Simulation summary

NbVHfN₃ [I4mm, #107]; DFT (PBEsol) (remark: without LO-TO splitting); top zone-centre optical mode: 703 cm^-1
magnesite (MgCO₃); DFT (PBEsol) (remark: without LO-TO splitting); top zone-centre optical mode: 1448 cm^-1; vs measured: highest zone-centre phonon 1446 cm⁻¹ (single crystal, Raman)
TaZrGe₂ [P4/mmm, #123]; DFT (PBEsol) (remark: without LO-TO splitting); top zone-centre optical mode: 290 cm^-1
B1 ScSb, +0.5% biaxial strain in the (110) plane; MACE-MPA-0 (machine-learned potential) (remark: without LO-TO splitting); top zone-centre optical mode: 195 cm^-1
LiPb2Sn [Fm-3m]; PET-OMat-S (machine-learned potential) (remark: without LO-TO splitting); top zone-centre optical mode: 156 cm^-1
zinc blende CdTe, +2% biaxial strain in the (001) plane; PET-OMAD-S (machine-learned potential) (remark: without LO-TO splitting); top zone-centre optical mode: 141 cm^-1; vs measured: unstrained CdTe (F-43m): highest zone-centre phonon 141 cm⁻¹ (Raman scattering)
AlWNbC [P6₃mc, #186]; DFT (PBEsol) (remark: without LO-TO splitting); top zone-centre optical mode: 675 cm^-1
ordered Zn₀.₅Cd₀.₅Te [P4̄m2, #115]; DFT (PBEsol) (remark: without LO-TO splitting); top zone-centre optical mode: 173 cm^-1